Compound, Space group, experimental value, Method, Mean atomic volume [Å^3/atom]
Tl2PbAuBr6, "P-1, triclinic", -, r²SCAN+rVV10, 33.4
V2Al5Ge5, "Cmcm, orthorhombic", "volume = 16.61 Å³/atom (293 K, diffraction)", r²SCAN, 16.4
YPd2Al3, "P6/mmm, hexagonal", -, r²SCAN, 17.4
Ba2NpO4, I4/mmm, -, r²SCAN, 18.9
DyMnSi, "Pnma, orthorhombic", -, r²SCAN, 19.0
YTiZn4, "F-43m, cubic", -, r²SCAN, 17.0
K3CuCl5, I422, -, r²SCAN+U+rVV10, 26.9
Sc6BiP2S3, "C2/m, monoclinic", -, r²SCAN, 19.6
SrLa5P6, "C2/m, monoclinic", -, r²SCAN+rVV10, 27.9
Sc3NiPt2, "P-3m1, trigonal", -, r²SCAN, 17.1
PdTeO4, "Pbcn, orthorhombic", -, r²SCAN, 12.0
Ba3Sr2CaO6, "C2/m, monoclinic", -, r²SCAN, 18.6
Hf9TiIn2, P4/mmm, -, r²SCAN, 21.4
LiTl2MoF6, "Fm-3m, cubic", -, r²SCAN+U, 14.6
LaRh2Al9, "I41/amd, tetragonal", -, r²SCAN, 16.7
lead(II) oxide (PbO), "P212121, orthorhombic", "PbO (P4/nmm): volume = 19.67 Å³/atom (182 K, diffraction)", r²SCAN, 19.8
GaSnO2Cl, P21/m, -, r²SCAN+rVV10, 19.9
InSbBr4, "C2/c, monoclinic", -, r²SCAN+rVV10, 33.6
Y2Pd2Ge, "C2/c, monoclinic", -, r²SCAN, 20.3
Ti2Pd3, "C2/m, monoclinic", Ti2Pd3 (Cmcm): volume = 15.33 Å³/atom (diffraction), r²SCAN, 15.3
Li3BiMnO6, "C2, monoclinic", -, r²SCAN+U, 10.6
CuC3N3H4Br, P-1, "volume = 12.20 Å³/atom (203 K, diffraction)", r²SCAN+rVV10, 11.7
Ba2Zn3Ga4Al, P-4m2, -, r²SCAN, 22.0
La6NiAs2, "P-62m, hexagonal", -, r²SCAN+rVV10, 27.5